We ran MACE-MPA-0 (machine-learned potential) on Fe4CoPtNi4 (Pm, #6) and found that its shear modulus (Hill average) is 78.20 GPa, its Young's modulus (Hill average) is 205.3 GPa, its Poisson's ratio (Hill average) is 0.313, its longitudinal speed of sound in a polycrystal is 5.388 km/s, its transverse speed of sound in a polycrystal is 2.810 km/s and its elastic Debye temperature is 409.5 K.
When PtPdSi2 (Cc, #9) is calculated with LDA (remark: doubtful: it includes the strain energy of another functional's geometry), the energy relative to the P21/m order is 2.667 meV/atom.
We ran revPBE on RhCo3 (Pm-3m, #221) (remark: doubtful: it includes the strain energy of another functional's geometry) and found that its energy relative to the Cmmm structure is -7.30 meV/atom.
When TiRu3O8 (P2/m, #10) is calculated with PBE (remark: doubtful: it includes the strain energy of another functional's geometry), the energy of formation is -1.49 eV/atom.
When TiSiO4 (titanium orthosilicate) (P-3m1, #164) (keeping the GeSiO4 lattice) is calculated with PBE, the mean distance to the nearest neighbour is 1.659 Å and the mean distance from the Ti site to its 4 nearest neighbours is 1.743 Å.
We ran PBEsol on MgZn2O3 (C2/m, #12) (under biaxial strain of -1.5% in the (001) plane) and found that its lattice constant a is 15.38 Å, its lattice constant b is 2.966 Å, its lattice constant c is 5.248 Å, its density is 5.956 g/cm³, its mean distance to the nearest neighbour is 2.102 Å and its shortest distance from O to its first shell of neighbours is 2.091 Å.
We ran r2SCAN on La2RuInO6 (I4/m, #87) and found that its net moment is 0.10 μB/atom.
When MgCd2ZnS4 (Cm, #8) (keeping the MgCd2ZnSe4 lattice) is calculated with r2SCAN, the mean distance to the nearest neighbour is 2.524 Å and the mean distance from the S site to its 4 nearest neighbours is 2.587 Å.
We ran PBE on HfTi2C3 (I4/mmm, #139) and found that its resistivity times mean free path, ρλ (in the basal plane) is 32.19 10⁻¹⁶ Ω m², its resistivity times mean free path, ρλ (along c) is 27.34 10⁻¹⁶ Ω m², its Poisson's ratio (Hill average) is 0.207, its longitudinal speed of sound in a polycrystal is 7.813 km/s, its transverse speed of sound in a polycrystal is 4.748 km/s and its elastic Debye temperature is 700.8 K.
When KBiTi2O6 (Amm2, #38) is calculated with PBE, the energy of formation is -2.42 eV/atom.
When WMoS3Se (P3m1, #156) (under biaxial strain of -3% in the (0001) plane) is calculated with PBE+D3(BJ), the strain normal to the (0001) plane is 1.071 %.
When cubic lanthanum aluminium oxide (Pm-3m, #221) (+1.6% biaxial strain in (001), no Poisson relaxation) is calculated with PBE, the mean electron mass is 0.59 m_e.
We ran SevenNet-0+D3(BJ) (machine-learned potential) on ordered WSe1.25Te0.75 (P3m1, #156) (under uniaxial strain of -1.5% in the [1-100] direction) and found that its volume is 21.6 Å³/atom.
When Na2NiO2 (Immm) (+3% uniaxial strain along [100]) is calculated with PBEsol, the energy relative to the unstrained cell is 7.577 meV/atom and the uniaxial stress, positive in tension is 6.625 GPa.
We ran LDA on GeS (germanium(II) sulfide) (R3m, #160) and found that its calculated smallest direct gap is 0.223 eV. Experimentally, GeS (Pnma) has a smallest direct gap of 1.6 eV (single crystal, room-temperature absorption).
We ran PBE on AgCu5Al2 (Amm2) and found that its density is 7.456 g/cm³, its mean distance to the nearest neighbour is 2.610 Å, its lattice constant a is 4.315 Å, its lattice constant b is 5.401 Å, its lattice constant c is 9.165 Å and its mean distance from the Al site to its 12 nearest neighbours is 2.663 Å.